Calculated properties

r2SCAN run on GeTe4Zn2 (I-42m, tetragonal) finished: volume = 31 Å³ per atom
PET-OMat-S (machine-learned potential) run on Na2LaSbTe4 (P2/m) finished: volume = 34 Å³ per atom
rVV10 run on Ca2ClFH4Rb2 (I4/mmm, tetragonal) finished: volume = 20 Å³ per atom
AM05 run on N2SeZr2 (P63/mmc, hexagonal) finished: volume = 15 Å³ per atom
PET-OMat-S (machine-learned potential) run on CdNY3 (Pmmm, orthorhombic) finished: volume = 23 Å³ per atom
LDA run on NbTa2 (P4/nmm, tetragonal) finished: volume = 17 Å³ per atom
r2SCAN run on TiZn (Cmmm, orthorhombic) finished: volume = 15 Å³ per atom
PBEsol+D3 run on wurtzite InP finished: volume = 25 Å³ per atom [experimental value: InP (F-43m): volume = 25.27 Å³/atom (diffraction)]
PBEsol run on AgAl3Cu2 (P4/mmm, tetragonal) finished: volume = 14 Å³ per atom
GAM run on Br6Li2SbTl (R-3, rhombohedral) finished: volume = 36 Å³ per atom
MACE-MPA-0 (machine-learned potential) run on C4Eu3Fe4La (I4mm, tetragonal) (remark: doubtful: it relaxed to a cell whose proportions differ from the given one's by over 8%) finished: volume = 17 Å³ per atom
r2SCAN run on Al2S3 (Cc, monoclinic) finished: volume = 22 Å³ per atom
optB88-vdW run on AuCsPRb (P21/m, monoclinic) finished: volume = 33 Å³ per atom
PET-MAD-S 1.6 (machine-learned potential) run on InAl3P2SbAs (Amm2), at 3 GPa finished: volume = 23 Å³ per atom
PET-OMAD-S (machine-learned potential) run on OZn (P63/m, hexagonal) finished: volume = 14 Å³ per atom [experimental value: OZn (P63mc): volume = 11.90 Å³/atom (293 K, diffraction)]
PET-MAD-S 1.6+D3(BJ) (machine-learned potential) run on Mg5O6Zn (P-3m1, trigonal), pressure: 10 GPa finished: volume = 9 Å³ per atom
HISS run on Cu2In2SeSTe2 (C2) finished: volume = 26 Å³ per atom
LDA run on CrMn2Ni (Fm-3m), +2.4% biaxial strain in the (001) plane (remark: doubtful) finished: volume = 11 Å³ per atom
r2SCAN run on Se4Si3 (Pbam, orthorhombic), -1.6% uniaxial strain parallel to [010] finished: volume = 22 Å³ per atom
HSE06 run on Ge2HfNbTa2 (Cmcm, orthorhombic) finished: volume = 18 Å³ per atom
EAM (force field) run on TaMo5 (P2/m), +1% uniaxial strain along [100] finished: volume = 16 Å³ per atom
r²SCAN+rVV10 run on IrSiY2 (Amm2, orthorhombic) finished: volume = 22 Å³ per atom
r2SCAN run on Cu3Sn (P63/mmc, hexagonal), -1% isotropic strain within the (0001) plane finished: volume = 14 Å³ per atom [experimental value: unstrained Cu3Sn (Cmcm): volume = 14.28 Å³/atom (293 K, diffraction)]
r²SCAN+SOC run on AgK2O4Sb (I-4, tetragonal) finished: volume = 18 Å³ per atom
r2SCAN run on ordered YSc0.5In0.5N2 (Pmm2, orthorhombic), -3.6% uniaxial strain parallel to [001] finished: volume = 13 Å³ per atom
r2SCAN run on In2Ga2AlAs5 (I-4m2), +1.6% biaxial strain in the (001) plane finished: volume = 25 Å³ per atom
r2SCAN run on fluorite-type ErH2, -1% isotropic strain within the (110) plane finished: volume = 11 Å³ per atom [experimental value: unstrained ErH2 (Fm-3m): volume = 11.20 Å³/atom (diffraction)]
MACE-MPA-0 (machine-learned potential) run on Ga4NP2Sb (P3m1), -1% uniaxial strain along [1-100] finished: volume = 20 Å³ per atom
PET-OMat-S (machine-learned potential) run on Ca4Fe (Pm-3m) finished: volume = 36 Å³ per atom
vdW-DF-cx run on Hf3ZrSn2 (P-4m2), -1.5% biaxial strain in the (001) plane finished: volume = 22 Å³ per atom
r2SCAN run on FeCoNi2 (P4/mmm), +2% biaxial strain in the (001) plane finished: volume = 11 Å³ per atom
PBEsol run on ordered Ga0.75Al0.25N (I-42m, tetragonal), -3% uniaxial strain parallel to [001] finished: volume = 11 Å³ per atom